According to GGA-PBE, rock salt TmTe (space group Fm-3m) (4f in valence) (remark: without LO-TO splitting) has a highest Γ-point phonon frequency of 119 cm-1. Experimentally, it has a zone-centre TO phonon of 115 cm⁻¹ (IR reflectivity). According to r²SCAN0, rutile RuO2 (remark: without LO-TO splitting) has a highest Γ-point phonon frequency of 826 cm-1. In experiments on it, the highest zone-centre phonon is 716 cm⁻¹ (rutile, single crystal, B2g, highest of Raman-active modes only, Raman scattering). At the LDA level, rock salt AgBr (remark: without LO-TO splitting) shows a highest Γ-point phonon frequency of 96 cm-1. In experiments on AgBr (Fm-3m), the highest zone-centre phonon is 79 cm⁻¹ (290 K, far-infrared reflection). According to rev-vdW-DF2, KEuGeS4 (space group P21) (remark: without LO-TO splitting) has a highest Γ-point phonon frequency of 393 cm-1. At the HSE06+D3 level, diamond cubic Si (space group Fd-3m) (remark: without LO-TO splitting) shows a highest Γ-point phonon frequency of 543 cm-1. Experimentally, it has a highest zone-centre phonon of 520 cm⁻¹ (Raman scattering). At the PET-OMAD, harmonic, on a structure that the potential relaxed and DFT didn't level, scheelite-type BaMoO4 (space group I41/a) (remark: without LO-TO splitting) shows a highest Γ-point phonon frequency of 877 cm-1. Measurements on BaMoO4 (I41/a) find a highest zone-centre phonon of 892 cm⁻¹ (spontaneous Raman). According to PBE+D3, B1 SrSe (remark: without LO-TO splitting) has a highest Γ-point phonon frequency of 138 cm-1. When it is measured, the zone-centre TO phonon is 141 cm⁻¹. According to r²SCAN+D3, Nb2AlC MAX phase (space group P63/mmc) (remark: without LO-TO splitting) has a highest Γ-point phonon frequency of 643 cm-1. According to OFR2, orthorhombic PdSe2 (remark: without LO-TO splitting) has a highest Γ-point phonon frequency of 260 cm-1. Experimentally, it has a highest zone-centre phonon of 271.5 cm⁻¹ (orthorhombic puckered pentagonal layered, 300 K, Raman). According to rev-vdW-DF2, La2Hf2O7 pyrochlore (remark: without LO-TO splitting) has a highest Γ-point phonon frequency of 749 cm-1. In the lab, it shows a highest zone-centre phonon of 755 cm⁻¹ (pyrochlore, powder, highest Raman-active mode, F2g, Raman spectroscopy). According to r²SCAN0, chalcopyrite CuInS2 (remark: without LO-TO splitting) has a highest Γ-point phonon frequency of 341 cm-1. In the lab, CuInS2 (I-42d) shows a highest zone-centre phonon of 328 cm⁻¹ (infrared spectroscopy). At the SCAN level, diamond (C) (remark: without LO-TO splitting) shows a highest Γ-point phonon frequency of 1343 cm-1. Measurements on it find a highest zone-centre phonon of 1332 cm⁻¹ (diamond, single crystal, Raman). At the HSE06+D3 level, zinc blende ZnS (space group F-43m) (remark: without LO-TO splitting) shows a highest Γ-point phonon frequency of 289 cm-1. In the lab, ZnS (F-43m) shows a highest zone-centre phonon of 277 cm⁻¹ (Raman scattering at room temperature). At the BEEF-vdW level, scheelite-type SrMoO4 (space group I41/a) (remark: without LO-TO splitting) shows a highest Γ-point phonon frequency of 862 cm-1. When SrMoO4 (I41/a) is measured, the highest zone-centre phonon is 887 cm⁻¹ (powder, Raman). At the BEEF-vdW level, 3R-CuGaO2 (remark: without LO-TO splitting) shows a highest Γ-point phonon frequency of 664 cm-1. Experimentally, it has a highest zone-centre phonon of 729 cm⁻¹ (rhombohedral delafossite, Raman spectroscopy). At the RPBE level, Ba2CuTeO6 (space group C2/m) (remark: it relaxed far from the starting structure; without LO-TO splitting) shows a highest Γ-point phonon frequency of 617 cm-1.